WC gives MnCoPdNi [Pmm2] (-1% biaxial strain in the (001) plane) a magnetic moment of 1.56 μB/atom.
WC predicts that MnFe2Ni3 [P4/mmm, No. 123] has a magnetic moment of 1.46 μB/atom.
SCAN predicts that WReSe4 [P-6m2, No. 187] has a magnetic moment of 0.16 μB/atom.
DFT-PBEsol predicts that IrCo5 [Cmmm] has a magnetic moment of 1.32 μB/atom.
DFT-PBE gives AuFeOTe [Cmme] (-0.75% biaxial strain in the (001) plane) a magnetic moment of 0.00 μB/atom.
PBE+U gives TaVO4 [P-42_1m, No. 113] a magnetic moment of 0.33 μB/atom.
BLYP predicts that CdNi2O4 [I4_1/amd, No. 141] has a magnetic moment of 0.29 μB/atom.
DFT (r2SCAN) predicts that LuZnFeO4 [R3m, No. 160] has a magnetic moment of 0.70 μB/atom.
DFT (LDA) gives inverse Heusler Mn2CoGe [F-43m] (remark: doubtful) a magnetic moment of 0.74 μB/atom. Experimentally, it has a saturation moment per atom of 0.7475 μB (polycrystal, 5 K, SQUID).
PBE+U gives MoCr3O8 [P2/m, No. 10] a magnetic moment of 0.62 μB/atom.
DFT-PBE gives Hf2MoMnAl2 [Amm2, No. 38] (+2% biaxial strain in the (010) plane) a magnetic moment of 0.21 μB/atom.
PBE+U predicts that Li2CrI6O18 [P3, No. 143] has a magnetic moment of 0.07 μB/atom.
DFT (LDA) gives CoCu [P-6m2, No. 187] (-1% uniaxial strain along [11-20]) a magnetic moment of 0.78 μB/atom.
PBE+U predicts that CuBiVO4 [P4_322, No. 95] has a magnetic moment of 0.14 μB/atom.
LDA+U predicts that Mn2ZrWO8 [Amm2, No. 38] has a magnetic moment of 0.67 μB/atom.
DFT-PBE predicts that NiCu [Pm-3m, No. 221] has a magnetic moment of 0.09 μB/atom.
DFT-PBE gives Ti2NbVO8 [Pmmm, No. 47] (-1.5% biaxial strain in the (001) plane) a magnetic moment of 0.14 μB/atom.
DFT-PBEsol predicts that Ba2CuS3 [P-6] (at 6 GPa) has a magnetic moment of 0.00 μB/atom.
DFT (r2SCAN) predicts that CuCo7 [P4/mmm] has a magnetic moment of 1.59 μB/atom.
DFT (r2SCAN) gives TiPbCSn [P3m1] a magnetic moment of 0.32 μB/atom.
revTPSS gives Sr2HfRuO6 [I4/m, No. 87] a magnetic moment of 0.20 μB/atom.
PBE+U gives Cs2SrCo2F8 [R-3m] a magnetic moment of 0.46 μB/atom.
DFT (LDA) predicts that CrFeBi2 [P-3m1, No. 164] (on the lattice of CrFeSb2) (remark: doubtful: the run may have ended in a false, metastable or unconverged electronic or spin state) has a magnetic moment of 0.00 μB/atom.
DFT-PBEsol predicts that AuFeO2 [C2/m, No. 12] has a magnetic moment of 0.00 μB/atom.
DFT (r2SCAN) predicts that Gd3YNi4Sb4 [P-43m, No. 215] (at 12 GPa) has a magnetic moment of 1.75 μB/atom.
DFT-PBE predicts that Y11OsFe3 [Fm-3m, No. 225] has a magnetic moment of 0.19 μB/atom.
PBE+U predicts that Fe2AlO4 [R3m, No. 160] has a magnetic moment of 0.07 μB/atom.
SCAN gives BaFe2TiO6 [R3] (-1% uniaxial strain along [0001]) a magnetic moment of 0.00 μB/atom.
LDA+U predicts that LiCr2InF8 [I422] has a magnetic moment of 0.67 μB/atom.
DFT (LDA) predicts that Fe4Co3Pd [P4/mmm, No. 123] has a magnetic moment of 2.01 μB/atom.
DFT-PBEsol predicts that Mg2Co3Pt3C2 [P-4m2, No. 115] has a magnetic moment of 0.30 μB/atom.
DFT-PBEsol predicts that CoAuZn2 [P4/mmm] has a magnetic moment of 0.05 μB/atom.